First-principles data

formula; symmetry; system; experiment; method; remark; volume [Å³/atom]
YbPdLi4; F-43m; -; -; DFT-r2SCAN; -; 18.0
HfSnO4; I-4m2; (110) in-plane biaxial strain of -0.8%; -; DFT-r2SCAN; -; 13.7
Ti5NbC3; P31m; -; -; DFT-PBEsol; -; 13.0
Cu8Ga; I4/mmm; -; -; r2SCAN+rVV10; -; 11.6
ScNbRh4; F-43m; -; -; optPBE-vdW; -; 16.2
Ca3MgO4; Cmmm; +0.8% uniaxial strain parallel to [001]; -; MACE-MPA-0+D3(BJ) (machine-learned potential); -; 12.7
Ta2NbAsP2; Cc; -; -; PET-MAD-S 1.6 (machine-learned potential); -; 16.3
CaSe2; C2/c; -; -; DFT (LDA); -; 23.9
ordered MnAs2.5P1.5; P1; -; -; r2SCANh; -; 16.5
Rb2YScS4; P-3m1; -; -; DFT-PBEsol; -; 24.9
Cu2SiSe3; Cmc21; -; -; DFT-r2SCAN; -; 20.7
KSe; Immm; -; -; BLYP; -; 39.2
TiFeCuIn; F-43m; -; -; AM05; not the ground state; 14.3
B3 BeSe; -; at a pressure of 10 GPa; -; GFN1-xTB (tight binding); -; 15.5
Rb3TlCl4; I4/mmm; (100) in-plane biaxial strain of -1.5%; -; rev-vdW-DF2; -; 34.4
ordered Ba0.5Ca0.5Mg; C2/m; -; -; HISS+SOC; -; 37.2
Rb4HClBr2; P2/m; -; -; SOGGA; -; 35.7
Ca3GeO5; P-43m; -; -; BLYP; -; 15.1
HfIrPtAu; Pmmm; -; -; DFT (LDA); -; 15.7
SnGe4SSe4; R3m; -2% uniaxial strain along [0001]; -; SevenNet-l3i5 (machine-learned potential); -; 24.3
Ta3Mo; Immm; -; -; DFT-HSE06; -; 17.4
ZnTe; P6422; -; ZnTe (F-43m): volume 28.22 Å³/atom (diffraction); DFT-r2SCAN; -; 25.9
LaTiNi2Ge2; P-3m1; -; -; LAK; -; 18.0
WMoN; P2/m; -; -; DFT-r2SCAN; -; 12.0